Computed values

ordered Ga0.5Al0.5As (Cm, no. 8) / DFT-r2SCAN / cell length a 6.948 Å / cell parameter along the b axis 12.03 Å / lattice parameter c 6.949 Å / ρ_calc 4.485 g/cm3 / mean nearest-neighbor separation 2.455 Å / conventional unit cell angle β 109.5 deg
Ti2CN (R-3m, no. 166), Se substituting for N, 14.3% Se / DFT-r2SCAN / cell length a 3.077 Å / lattice parameter c 15.14 Å / avg. dopant–NN distance (6 neighbors) 2.392 Å / relative change in mean atomic volume 5.611 %
TaWCo6 (P-6m2), Ni substituting for Co (site 2 of 2), 5.56% Ni / DFT-PBE / cell length a 5.133 Å / lattice parameter c 4.132 Å / avg. dopant–NN distance (12 neighbors) 2.556 Å / relative change in mean atomic volume 0.272 %
scheelite zirconium orthogermanate / DFT-PBEsol / cell length a 4.872 Å / lattice parameter c 10.52 Å / ρ_calc 6.059 g/cm3 / mean nearest-neighbor separation 1.849 Å / shortest interatomic distance 1.793 Å; vs measured: a = 4.866, c = 10.55 Å (X-ray diffraction)
GaN (gallium mononitride) (Cmc2_1, no. 36), C substituting for N, under -1.5% of biaxial strain in the (11-20) plane, 25% C / DFT-PBEsol / cell length a 3.244 Å / cell parameter along the b axis 5.430 Å / lattice parameter c 5.108 Å / avg. dopant–NN distance (4 neighbors) 1.952 Å / relative change in mean atomic volume 0.864 %
BaTiO3 (Pmm2), C substituting for O (site 1 of 3), under +1.5% of biaxial strain in the (100) plane, 16.7% C / DFT-PBEsol / cell length a 4.080 Å / cell parameter along the b axis 4.019 Å / lattice parameter c 4.097 Å / avg. dopant–NN distance (2 neighbors) 2.126 Å / relative change in mean atomic volume 4.072 %
ordered MoSSe0.25Te0.75 (P3m1, no. 156) / rev-vdW-DF2 / cell length a 3.320 Å / lattice parameter c 26.12 Å
CoIr2 (C2/c, no. 15) / DFT-PBEsol / cell length a 4.549 Å / cell parameter along the b axis 7.836 Å / lattice parameter c 4.584 Å / ρ_calc 19.17 g/cm3 / mean nearest-neighbor separation 2.577 Å / conventional unit cell angle β 109.9 deg
diamond cubic elemental silicon (Fd-3m, no. 227), substitutional P impurity, 1.85% P / DFT-PBEsol / cell length a 5.426 Å / avg. dopant–NN distance (4 neighbors) 2.345 Å / relative change in mean atomic volume -0.491 %
tetragonal moly disilicide / DFT-PBEsol / cell length a 3.192 Å / lattice parameter c 7.824 Å; vs measured: a = 3.2, c = 7.88 Å (tetragonal)
Mg3Al4 (C2/m, no. 12), Zn substituting for Al (next to 6 Al and 6 Mg), 5% Zn / DFT (LDA) (remark: doubtful: the cells may differ in a second way, such as a distortion that only some of them made, so their differences needn't come from the stated change) / cell length a 10.33 Å / cell parameter along the b axis 2.980 Å / lattice parameter c 8.352 Å / avg. dopant–NN distance (12 neighbors) 2.933 Å / relative change in mean atomic volume 1.310 %
InGaAlP3 (P3m1, no. 156), Hg substituting for Al (site 1 of 2), 1 in 6 / DFT-PBEsol / cell length a 3.963 Å / lattice parameter c 19.49 Å / avg. dopant–NN distance (4 neighbors) 2.516 Å / relative change in mean atomic volume 0.858 %
Ti3SnS8, 2D sheet / DFT-r2SCAN / cell length a 7.012 Å / thickness t measured between outermost atomic centres 2.848 Å
ZnGeO2 (Pm, no. 6) / DFT-PBEsol (remark: doubtful) / cell length a 5.247 Å / lattice parameter c 6.874 Å
cubic perovskite YAlO3 (Pm-3m) / DFT-PBE / cell length a 3.713 Å / ρ_calc 5.316 g/cm3 / mean nearest-neighbor separation 2.010 Å / mean nearest-neighbour (NN) distance of yttrium for a coordination number of 12 2.626 Å; vs measured: YAlO3 (orthorhombic, Pnma): density 5.35 g/cm³ (single crystal, undoped)
TaSiC2 (P3m1, no. 156) / DFT-PBEsol / cell length a 3.214 Å / lattice parameter c 10.88 Å
tetragonal SrTiO3 (I4/mcm) / DFT (LDA) / cell length a 5.435 Å / lattice parameter c 7.751 Å; vs measured: a = 5.511, c = 7.796 Å (diffraction)
MnZnF4 (Cmmm, no. 65) / DFT-PBE / cell length a 6.872 Å / cell parameter along the b axis 6.919 Å / lattice parameter c 3.256 Å
NaLaO2 (I41/amd), Mg substituting for Na, 1 in 8 / DFT-PBE / cell length a 4.782 Å / lattice parameter c 11.83 Å / avg. dopant–NN distance (4 neighbors) 2.081 Å / relative change in mean atomic volume 1.039 %
Cd2HgTe3 (I-4m2) / DFT-r2SCAN / cell length a 4.652 Å / lattice parameter c 19.61 Å
Fe2AlB2 (Cmmm), C substituting for B, 10% C / DFT-PBEsol / cell length a 2.872 Å / cell parameter along the b axis 11.01 Å / lattice parameter c 2.802 Å / avg. dopant–NN distance (2 neighbors) 1.655 Å / relative change in mean atomic volume -0.379 %
Hg3Zn5S8 (P3m1), Tl substituting for Hg (site 3 of 3), 1 in 9 / DFT-PBE / cell length a 3.979 Å / lattice parameter c 26.54 Å / avg. dopant–NN distance (4 neighbors) 2.697 Å / relative change in mean atomic volume 0.847 %
3R-NbS2 (R3m), Sb substituting for Nb, 8.33% Sb / r2SCAN+D3(BJ) / cell length a 3.352 Å / lattice parameter c 18.18 Å / avg. dopant–NN distance (6 neighbors) 2.599 Å / relative change in mean atomic volume 1.516 %
AuLaO2 (P63/mmc), Cd substituting for La, 12.5% Cd / DFT-PBEsol / cell length a 3.824 Å / lattice parameter c 11.81 Å / avg. dopant–NN distance (6 neighbors) 2.372 Å / relative change in mean atomic volume -1.522 %
Y5Pb3 (P6_3/mcm, no. 193) / DFT-r2SCAN / cell length a 9.030 Å / lattice parameter c 6.661 Å
BeAlB, slab model of the (110) surface, about 9 Å thick / DFT-PBEsol / cell length a 3.494 Å / cell parameter along the b axis 4.942 Å / mean nearest-neighbor separation 2.104 Å / thickness t measured between outermost atomic centres 7.150 Å
TiWCP (P-6m2, no. 187) / DFT-PBE / cell length a 3.187 Å / lattice parameter c 11.43 Å
CrVO4-type iron orthovanadate, Sn substituting for vanadium, 1 in 6 / DFT-PBE (remark: not the ground state) / cell length a 5.709 Å / cell parameter along the b axis 8.394 Å / lattice parameter c 6.213 Å / avg. dopant–NN distance (4 neighbors) 1.967 Å / relative change in mean atomic volume 0.480 %
BaCdPF (P4/nmm) / DFT-r2SCAN / cell length a 4.347 Å / lattice parameter c 9.527 Å / ρ_calc 5.529 g/cm3 / mean nearest-neighbor separation 2.675 Å / shortest interatomic distance 2.644 Å; vs measured: a = 4.33 Å (powder)
AgO4I (I-42m, no. 121) / DFT-PBEsol / cell length a 5.125 Å / lattice parameter c 7.034 Å / ρ_calc 5.371 g/cm3 / mean nearest-neighbor separation 1.899 Å / shortest interatomic distance 1.808 Å; vs measured: AgO4I (I41/a): density 5.57 g/cm³
hexagonal PtSn, Ag substituting for Pt, 12.5% Ag / DFT-r2SCAN / cell length a 4.168 Å / lattice parameter c 5.479 Å / avg. dopant–NN distance (8 neighbors) 2.811 Å / relative change in mean atomic volume 1.288 %
In4GaTe5 (R-3m), Br substituting for Te (site 2 of 3), 6.67% Br / DFT-PBE / cell length a 4.411 Å / lattice parameter c 53.74 Å / avg. dopant–NN distance (6 neighbors) 3.242 Å / relative change in mean atomic volume 0.671 %